Calculated properties

compound  symmetry  system  theory  result  measured
tetragonal La3 Li1 Sb2 Te2  P4/mmm, No. 123  -  a learned potential, Reuss's bound at 300 K, on a structure that the potential relaxed and DFT didn't  Reuss bulk modulus at 300 K from a machine-learning interatomic potential 51.1 GPa  -
orthorhombic Ba1 Hg1 Se2  Cmc2_1, No. 36  -  vdW-DF-cx  density ρ 6.88 g/cm3; energy above the lowest-energy combination of other phases 17 meV atom⁻¹  -
rhombohedral F6 Li1 Nb1  R-3, No. 148  -  r²SCAN+rVV10  density ρ 3.60 g/cm3; energy above the lowest-energy combination of other phases -81 meV atom⁻¹; cohesive energy 5.12 eV atom⁻¹  -
monoclinic Ag1 Cl6 Nb1  C2, No. 5  -  r²SCAN+rVV10  atomic volume 25.9 A^3/atom  -
monoclinic Ga1 Se1  C2/m, No. 12  -  r²SCAN+rVV10  atomic volume 27.2 A^3/atom  Ga1 Se1 (P63/mmc): volume = 24.24 Å³/atom (diffraction)
stannite Cu2HgSnSe4  I-42m, No. 121  element: Cu  DFT-r2SCAN  lowest r2SCAN phonon frequency among zone-center optical and cell-doubling modes 28 cm^-1  -
tetragonal B1 C5 La4  P4/mmm, No. 123  -  DFT-r2SCAN  total magnetic moment per atom 0.00 μB per atom  -
orthorhombic Pt1 S1 Sb1  Pmn2_1, No. 31  -  DFT-r2SCAN  atomic volume 21.1 A^3/atom  -